formula  space group  case  method  remark  ionization potential (IP) [eV]  experiment
InGaAlSb₃  #44  (100) face, 8.9 Å slab  DFT (PBEsol)  -  4.62  -
PbCl₂ (lead(II) chloride)  #225  (110) face, 9.8 Å slab  RPBE  -  6.61  -
PbCdTe₂  #166  (112̄0) face, 8.8 Å slab  DFT (PBEsol)  -  4.76  -
rock salt tin monoselenide  #225  (110) face, 12.6 Å slab  HSE06 hybrid DFT  -  4.74  SnSe (orthorhombic (GeS-type, Pnma)): ionisation energy = 4.92 eV ((100) face, XPS secondary cut-off)
Si₃GeC₂O₄  #5  two-dimensional structure, 1 ML  DFT-LDA  doubtful  6.90  -
In2SeS  P-3m1  sheet, 3 layers  PBE+D3  doubtful  5.84  -
BaNCSCl  #11  (010) face, 4.6 Å slab  PBE0@PBE  -  7.58  -
SbRhS₄  -  two-dimensional structure  DFT (PBE)  -  5.70  -
ordered Hf₀.₅Zr₀.₅O₂  #11  (010) face, 7.1 Å slab  DFT (PBEsol)  -  5.85  -
ordered Mg₀.₅Cd₀.₅Se  #122  (110) face, 8.5 Å slab  PBE0@PBE  -  7.04  -
Pb₄S₃O  -  two-dimensional structure  DFT (PBE)  -  3.85  -
BiSb₃Se₂Te₄  #8  two-dimensional structure, thickness of 2 layers  DFT-LDA  -  5.09  -
AlN (aluminum nitride)  -  (112̄0) slab, roughly 11 angstroms thick  rSCAN  -  6.07  -
delafossite silver aluminum oxide  #166  (112̄0) face, 5.8 Å slab  DFT (PBE)  -  5.34  -
Li₂HOI  #62  (001) face, 13.2 Å slab  HSE06 hybrid DFT  -  6.52  -
Al₅NP₄  #44  (100) face, 7.5 Å slab  DFT-LDA  -  5.82  -
In₂AlAs₂Sb  #156  (112̄0) face, 8.6 Å slab  r2SCAN meta-GGA  -  5.09  -
ordered CrI₀.₅Cl₂.₅  -  two-dimensional structure  DFT (PBE)  doubtful  6.54  -
AuBr  -  sheet  DFT-LDA  -  5.18  -
BiSbS₃  #11  two-dimensional structure, 1 ML  HSE06@PBE  -  6.27  -
In₃PAsSb  #44  (100) face, 6.5 Å slab  r2SCAN meta-GGA  -  4.87  -
SnGe  F-43m  (110) surface, 10.8 Å film, hydrogen-capped  DFT-LDA  -  4.55  -
ordered MoS₁.₅Se₀.₅  #12  two-dimensional structure, thickness of 2 layers  DFT-LDA  -  5.69  -
WZ indium(III) phosphide  -  (112̄0) face, 6.2 Å slab  DFT (PBEsol)  -  5.51  InP (phase not stated): ionisation energy = 5.69 eV (photothreshold)